Crystal & Symmetry & System & Functional & Volume per atom [Å3/atom] & experiment \\
\hline
strontium niobium oxide (Sr$_{2}$NbO$_{4}$) & I4/mmm & at 5 GPa & DFT-HSE06 & 14.0 & - \\
ZrMoIr6 & P4/mmm & - & DFT-PBEsol & 14.7 & - \\
ordered Ta$_{0.75}$Nb$_{0.25}$W$_{0.5}$Mo$_{0.5}$ & I4mm & - & DFT-PBEsol & 16.4 & - \\
SrO$_{4}$Br$_{2}$ & Ccce & - & BLYP+D3(BJ) & 17.3 & - \\
ordered In$_{0.5}$Al$_{0.5}$P$_{0.75}$Sb$_{0.25}$ & R3m & +2% biaxial strain in the (11-20) plane & PET-OMat-S (machine-learned potential) & 26.5 & - \\
AgSeO3 & P21/m & - & DFT-PBEsol & 12.2 & - \\
Ga$_{7}$As$_{4}$Sb$_{3}$ & R3m & at 4 GPa & DFT-HSE06 & 24.1 & - \\
Al2Si2O7 & C2/m & - & DFT-r2SCAN & 9.8 & - \\
yttrium hafnium carbide (Y$_{2}$HfC$_{3}$) & I4/mmm & - & rMS-RPBEl & 15.0 & - \\
wolframite-type InVO4 & P2/c & - & DFT-r2SCAN & 11.0 & InVO4 (Cmcm): volume = 13.53 Å³/atom (diffraction) \\
Cu$_{2}$ZnSiSeSTe$_{2}$ & Cm & - & DFT (LDA) & 21.8 & - \\
ordered In$_{0.75}$Ga$_{0.25}$As$_{0.75}$Sb$_{0.25}$ & Pm & - & DFT-PBEsol & 28.3 & - \\
scandium indium nitride (Sc$_{2}$InN$_{3}$) & Immm & at 10 GPa & PET-OMat-S (machine-learned potential) & 11.4 & - \\
Hf-Zr-Ta-Cr compound Hf$_{2}$ZrTa$_{3}$Cr$_{6}$ & Cmmm & - & DFT-PBEsol & 15.2 & - \\
LiAgZn2 & Fm-3m & - & N12 & 14.7 & - \\
La$_{3}$Y$_{3}$Zn$_{3}$AlTl$_{2}$ & Imm2 & - & HISS+SOC & 26.7 & - \\